Formula	Space group	Method	Remark	Formation enthalpy [eV atom⁻¹]	measured
Sn2TiTe6	C2/m	rev-vdW-DF2	-	-0.29	-
MnFePt2Ni4	C222	HSE06 hybrid DFT	-	-0.41	-
CaAg2Ga3	P6/mmm	GGA-PBEsol	-	-0.29	-
Sc2LaSi6	P6/mmm	PET-OMat-S (machine-learned potential)	-	-0.43	-
Y3TeS2	P-3m1	PET-OMat-S (machine-learned potential)	-	-1.78	-
LaAuAl	Imm2	HSE06 hybrid DFT	doubtful: it includes the strain energy of another functional's geometry	-0.82	-
K3La2TbS6	C2/m	r2SCAN meta-GGA	-	-2.22	-
Pb3HfTi2O9	P4mm	r2SCAN meta-GGA	-	-2.60	-
Zr5Hg	P4/mmm	r2SCAN meta-GGA	-	-0.08	-
Mn2ReFeB4	Pm	PET-OMat-S (machine-learned potential)	-	-0.39	-
Li2S	Pnma	HSE06 hybrid DFT	-	-1.40	Li2S (Fm-3m): formation enthalpy = -441 kJ/mol (298 K)
PtNi3Al4	Cmmm	LAK	-	-0.70	-
SrScRu2Ge2	P4mm	HSE06 hybrid DFT	doubtful: it includes the strain energy of another functional's geometry	-0.65	-
Mn2FeSn	F-43m	DFT-LDA	doubtful	0.11	-
Ba3La4O9	R32	r2SCAN meta-GGA	-	-3.29	-
ScYInGa	P4mm	MACE-MPA-0 (machine-learned potential)	-	-0.52	-
Sc2TiAlO	P4/mmm	OFR2	-	-1.41	-
Ta2Nb3V	R-3m	PET-OMat-S (machine-learned potential)	-	0.09	-
TiMoS2Se2	P-6m2	rVV10	-	-0.95	-
Y2Si	I4/mcm	DFT-LDA	doubtful: it includes the strain energy of another functional's geometry	-0.54	-
RbK3N4F2	Cm	PET-MAD-S 1.6 (machine-learned potential)	-	-1.29	-
CsNbO3	P4mm	OFR2	-	-2.57	-
Hf2AlC	R3m	r2SCAN meta-GGA	-	-0.76	-
NiAuCu2Sn8	I4/mmm	r2SCAN meta-GGA	-	0.02	-
HfAuIn	P4/nmm	DFT-LDA	doubtful: it includes the strain energy of another functional's geometry	-0.34	-
ordered Sn0.4375Ge0.5625	P3m1	HSE06 hybrid DFT	-	0.08	-
MgRh5	R32	PET-OMat-S (machine-learned potential)	-	-0.13	-
Li2PbGeS3Se	Cm	r2SCAN meta-GGA	-	-0.94	-
CuInS2	P3m1	SOGGA	-	-0.42	CuInS2 (I-42d): formation enthalpy = -221.7 kJ/mol
InGa2BAs4	Pm	GGA-PBEsol	-	-0.03	-
V2Zn2C	R-3m	HSE06 hybrid DFT	-	-0.33	-
SnSi5	I-4m2	DFT-LDA	doubtful: it includes the strain energy of another functional's geometry	0.09	-